Calculated properties

crystal & symmetry & case & theory & remark & computed E$_g$ (direct) [eV] & experimental value \\
\hline
(100)-oriented orthorhombic S$_2$Se$_2$TeZn$_5$ surface & No. 44 & film thickness 6.0 Å & PBEsol & - & 1.441 & - \\
Li2LuBiS4 & C2/m & - & PW91 & - & 2.429 & - \\
(11$\bar{2}$0)-oriented trigonal CGeSi$_2$ surface & No. 156 & film thickness 6.8 Å & PBE & doubtful: the gap is so narrow that the bands may be crossed or inverted & 0.496 & - \\
(10$\bar{1}$0)-oriented wurtzite AsGa surface & - & film thickness 10.3 Å & RPBE+D3 & - & 1.155 & bulk AsGa (F-43m): band gap = 1.42 eV (300 K) \\
orthorhombic BN & No. 42 & 2D sheet, N = 3 layers & LAK & - & 4.928 & BN (hexagonal (h-BN), P63/mmc): smallest direct gap = 6.45 eV (film, doped, 300 K, photocurrent excitation spectroscopy) \\
tetragonal KMgBi intermetallic & No. 129 & (100) face, film thickness 9.7 Å & HSE06@PBE & - & 0.989 & bulk KMgBi (P4/nmm): band gap = 0.02 eV (single crystal, 5.2 K, scanning tunnelling spectroscopy) \\
(10$\bar{1}$0)-oriented trigonal gallium aluminum nitride Ga$_5$AlN$_6$ surface & No. 157 & film thickness 9.5 Å & HSE06@PBE & - & 3.272 & - \\
monoclinic Al$_3$As$_3$Ga$_2$Sb$_2$ & No. 8 & - & HSE06@PBE & - & 1.000 & - \\